## SiO2 (silicon dioxide) (space group C2)
Tersoff (force field) results
volume per atom: 18.6 A^3/atom
lab value: SiO2 (P3221): volume 12.54 Å³/atom (diffraction)

## CdZn3S4 (space group P-43m)
PBE results
volume per atom: 21.6 A^3/atom

## InAlB2As4 (space group R3m)
LAK results
density of states within about 0.2 eV of the Fermi energy: 0.026 states/eV per atom

## spinel cobalt(II) orthosilicate, +1.5% (001) biaxial strain
PBE results
mass density: 5.044 g cm⁻³
nearest-neighbor distance averaged over all atoms: 1.785 Å
d_min(Si–first shell): 1.667 Å
longest Si bond length in the first coordination shell: 1.667 Å
lab value: unstrained Co2SiO4 (spinel, Fd-3m): density 5.174 g/cm³ (from X-ray cell)

## C15 lanthanum dialuminide
r²SCAN results
density of states within about 0.2 eV of the Fermi energy: 0.582 states/eV per atom
G_Hill: 49.25 GPa
modulus of elasticity (Hill average): 119.8 GPa
elastic tensor component C11: 147.3 GPa
elastic tensor component C12: 32.15 GPa
elastic tensor component C44: 44.37 GPa
lab value: C11 144 GPa

## La5Bi3 (space group P63/mcm)
PBE results
density of states within about 0.4 eV of the Fermi energy: 1.050 states/eV per atom

## Na2NiO2 (space group I4/mmm)
PBE results
mass density: 2.314 g cm⁻³
nearest-neighbor distance averaged over all atoms: 1.965 Å
a: 4.481 Å
cell length c: 9.770 Å
minimum distance from Ni to any other atom: 1.702 Å

## PbCdCl4 (space group P2/m)
rev-vdW-DF2 results
lowest Γ-point phonon frequency excluding acoustic modes (imaginary reported as negative): 34.55 cm^-1

## NiFe (space group Pm-3m)
r²SCAN results
total magnetic moment per atom: 1.89 Bohr magnetons per atom
lab value: Fe0.5Ni0.5 (alloy, Fm-3m): saturation moment per atom 1.65 μB (magnetisation)

## face-centered cubic magnesium metal
PBEsol results
Debye temperature ΘD from the average sound velocity: 345.8 K
lab value: Mg (P63/mmc): Debye temperature 400 K (compiled low-temperature limit)

## PbSi2N4 (space group Cc)
revPBE+D3(BJ) results
electron band mass: 0.26 m_e

## MgCuZn4O6 (space group P3m1), at 8 GPa
CHGNet 0.3.0 (machine-learned potential) results
volume per atom: 11.6 A^3/atom